| compound | symmetry | case | experiment | theory | remark | average volume per atom [Å³ per atom] |
|---|---|---|---|---|---|---|
| HfSn$_{2}$S$_{6}$ | No. 162 | - | - | rev-vdW-DF2 | - | 23 |
| Rh7Cd | Fm-3m | - | - | DFT-PBEsol | - | 14 |
| HfZr$_{4}$CN$_{4}$ | No. 160 | ε_[1$\bar{1}$00] = +0.5%, uniaxial | - | MACE-MPA-0 (machine-learned potential) | - | 12 |
| MgTaRuCu | No. 216 | - | - | DFT-PBEsol | - | 15 |
| GdAgOSe | No. 129 | ε$_{biax}$ = +4.5% in the (001) plane | - | PET-OMat-S+D3(BJ) (machine-learned potential) | - | 19 |
| GeCl$_{2}$Br$_{2}$ | No. 15 | - | - | rev-vdW-DF2 | - | 31 |
| Ba2Lu2O5 | C2/m | - | - | DFT-PBEsol | - | 17 |
| L10 NiFe | No. 123 | - | volume = 11.49 Å³/atom (diffraction) | EAM (force field) | not the ground state | 11 |